First-principles data

## W3MoO12 (Pmmm, orthorhombic), +1.6% biaxial strain in the (010) plane
PBEsol results
theoretical smallest direct gap: 0.332 eV

## Sc5Hf3N8 (R-3m, rhombohedral)
N12 results
density of states within about 0.4 eV of the Fermi level: 0.209 states/eV per atom

## Na3Ga3Se4Te2, two-dimensional crystal
LDA results
density of states within about 0.2 eV of the Fermi level: 0.331 states/eV per atom

## MgCd2ZnTe4 (P3m1, trigonal)
PET-OMAD-S (machine-learned potential) results
remark: without LO-TO splitting
top optical phonon: 265 cm-1

## Pb2Hg2SeTe3 (R-3m)
r2SCAN results
energy of formation: -0.25 eV/atom

## rutile NbO2 (P42/mnm, tetragonal)
r2SCAN results
volume: 11.8 Å³/atom
measured: NbO2 (I41/a): volume = 11.71 Å³/atom (diffraction)

## Ca3CuN2O (P4/mmm, tetragonal)
PBEsol results
elastic constant C33: 247.9 GPa
elastic constant C44: 45.73 GPa
Poisson's ratio (Hill average): 0.262
longitudinal speed of sound in a polycrystal: 6.828 km/s
transverse speed of sound in a polycrystal: 3.878 km/s
elastic Debye temperature: 525.8 K

## BaSrGa6AlIn (Imm2), +1% biaxial strain in the (010) plane
r2SCAN results
volume: 23.2 Å³/atom

## YAlPAs (Cm, monoclinic)
r2SCAN results
mean electron mass: 0.33 m_e

## Y2ScAlO6 (R-3, rhombohedral)
QSGW results
onset of strong absorption (10 per μm): 8.256 eV
reflectance at 589 nm: 9.419 %
refractive index at 589 nm: 1.886
extinction coefficient at 589 nm: 0.000
refractive index at 193 nm: 2.141
extinction coefficient at 193 nm: 0.000

## HfSiC2 (R3m), +1.5% uniaxial strain along [0001]
r2SCAN results
mean transverse strain: -0.345 %

## C4H10O (P1)
LDA results
theoretical smallest direct gap: 6.434 eV

## In7PAs4Sb2 (R3m, rhombohedral)
HSE06 results
energy of formation: -0.29 eV/atom

## Mg3Pd4Ga2 (P-3m1, trigonal), -1.2% biaxial strain in the (0001) plane
r2SCAN results
remark: doubtful
energy relative to the unstrained cell: 3.162 meV/atom

## SrLu2HfO6 (R-3, rhombohedral), -1% biaxial strain in the (0001) plane
r2SCAN results
hole mass (harmonic mean over directions): 3.183 m_e

## ZnTiBr6 (R-3)
PET-MAD-S 1.6 (machine-learned potential) results
bulk modulus: 28 GPa

## K2PdH3Cl (Amm2, orthorhombic)
HSE06 results
density: 2.641 g/cm³
mean distance to the nearest neighbour: 2.072 Å
lattice constant a: 3.939 Å
lattice constant b: 9.215 Å
lattice constant c: 7.730 Å
mean distance from the H site to its first shell of neighbours: 1.617 Å

## Au8Ag (I4/mmm, tetragonal)
HSE06 results
density of states within about 0.2 eV of the Fermi level: 0.235 states/eV per atom

## Cs2TiF2Br4 (C2/m, monoclinic)
HSE06 results
theoretical smallest direct gap: 2.912 eV

## CePtSi (I41md, tetragonal), at 4.5 GPa
r2SCAN results
lattice constant a: 4.062 Å
lattice constant c: 14.58 Å
density: 10.03 g/cm³
mean distance to the nearest neighbour: 2.622 Å
shortest distance from Ce to its first shell of neighbours: 3.107 Å
longest distance from Ce to its first shell of neighbours: 3.189 Å
measured: CePtSi (LaPtSi type, I41md) at ambient pressure: a = 4.202, c = 14.484 Å

## Mg4Sc6HfZr (I4/mmm, tetragonal), +2% biaxial strain in the (001) plane
HISS results
theoretical band gap: 0.00 eV

## VOF3 (Aem2, orthorhombic)
vdW-DF3-opt1 results
theoretical smallest direct gap: 3.080 eV

## Fe2Ni (P-3m1, trigonal)
HSE12 results
density of states within about 0.2 eV of the Fermi level: 0.217 states/eV per atom
spin polarisation near the Fermi level: -4.13 %
largest spin moment on one atom: 3.586 μB

## Ta3TiRh4Cu16 (P-43m, cubic), at 6 GPa
r2SCAN results
lattice constant a: 6.650 Å
density: 11.40 g/cm³
mean distance to the nearest neighbour: 2.472 Å
shortest distance from Ta to its first shell of neighbours: 2.757 Å
longest distance from Ta to its first shell of neighbours: 2.869 Å
change in volume: -2.702 %